DFT results

optB86b-vdW gives CuPbAsS3 (Pmn21) an atomic volume of 22 Å³ per atom. Experimentally, it has a volume of 22.49 Å³/atom (diffraction).